Calculated properties

| crystal | symmetry | system | theory | remark | result | experimental value |
|---|---|---|---|---|---|---|
| LaCu2InO4 | P-3m1 | - | HISS+SOC | - | theoretical bandgap 2.48 eV | - |
| lead(II) oxide | Pmn2_1 | - | evGW@r2SCAN | - | theoretical smallest valence-to-conduction band gap at the same k-point 2.520 eV | PbO (P4/nmm): smallest direct gap 2.84 eV (300 K, optical absorption) |
| niobium | Fddd | at a pressure of 9 GPa | PBEsol | - | largest Nb–ligand distance in the first coordination shell 2.956 Å; dilatation ΔV/V -4.525 % | - |
| Sc2In2GaN5 | R-3m | - | PBEsol | - | incompressibility 200 GPa | - |
| Li2RaSiSe4 | I-42m | - | r2SCAN | - | volume per atom 26.3 Å3/atom | - |
| Ti2Au | I4/mmm | - | rVV10 | - | formation enthalpy -0.33 eV per atom | - |
| ordered InAs0.8Sb0.2 | R3m | - | SevenNet-0 (machine-learned potential) | - | lowest zone-center optical phonon frequency (negative if imaginary) 26.05 cm^-1 | - |
| In2GaAlO6 | P-6m2 | at a pressure of 5 GPa | r2SCAN | - | a-axis length 3.268 Å; unit cell dimension c 11.88 Å; mass per unit volume 6.385 g cm⁻³; avg. NN distance rNN 1.946 Å; min. O–1NN distance 1.852 Å; largest O–ligand distance in the first coordination shell 2.167 Å | - |
| Y6AlCr2N3 | C2/m | - | HSEsol | not the ground state | magnetic moment per atom 0.71 μ_B/atom | - |
| NbRhCo3Ni | R3m | - | PBEsol | - | volume per atom 11.9 Å3/atom | - |
| CoPt2 | C2/m | - | AM05 | - | magnetic moment per atom 0.87 μ_B/atom | - |
| Al4NAs2Bi | I-4 | - | r2SCAN | without LO-TO splitting | highest Γ-point phonon frequency 548 cm^-1 | - |
| Ca5Au2O8 | I4/mmm | - | PBEsol | doubtful | ⟨ε∞⟩ 4.852; mean long-wavelength refractive index 2.203 | - |
| MnFeB2 | Amm2 | +4.5% (001) biaxial strain | PBEsol | - | magnetic moment per atom 0.77 μ_B/atom | unstrained MnFeB2 (alloy, Pnma): saturation moment per atom 0.6816 μB (magnetometry) |
| Cd2PtO4 | Pbam | - | PBEsol | - | harmonic average of the effective mass of holes over crystal directions 1.220 mₑ; isotropic shear modulus μ (Hill approximation) 50.85 GPa; E_Hill 137.9 GPa; Hill-averaged Poisson ratio 0.356; polycrystalline longitudinal elastic wave velocity vl 4.906 km/s | - |
| Hf2SSeTe2 | P3m1 | - | M11-L | - | average DOS within approximately ±0.4 eV of the Fermi level 0.219 states/eV per atom | - |
| CsKO2Cl | Cm | on the lattice of CsRbO2Cl | r2SCAN | without LO-TO splitting | highest Γ-point phonon frequency 1193 cm^-1 | - |
| BaPdLiIn | R3m | - | PBEsol | without LO-TO splitting | highest Γ-point phonon frequency 385 cm^-1 | - |
| PtPdSi | F-43m | - | PBEsol | - | volume per atom 15.2 Å3/atom | - |
| NbNiCuAl | F-43m | constrained to the ZrNiCuAl lattice | r2SCAN | - | magnetic moment per atom 0.00 μ_B/atom | - |
| Ba6SnS8 | Fm-3m | - | RS-DDH | - | theoretical smallest valence-to-conduction band gap at the same k-point 2.498 eV | - |
| BaSrCdB2O6 | Cm | - | r2SCAN | - | mass per unit volume 5.266 g cm⁻³; avg. NN distance rNN 1.692 Å; a-axis length 9.532 Å; unit cell dimension b 5.293 Å; unit cell dimension c 6.482 Å; lattice parameter β (conventional cell) 118.7 deg | - |
| Rb2PdO2 | Cmc2_1 | - | r2SCAN | - | electron effective mass 2.37 mₑ | - |
| ordered Si0.5Ge0.5O2 | P1 | +1% (100) biaxial strain | MACE-MPA-0 (machine-learned potential) | - | strain energy per atom 0.696 meV per atom; direction-averaged in-plane stress σip (positive for tension) 0.769 GPa | - |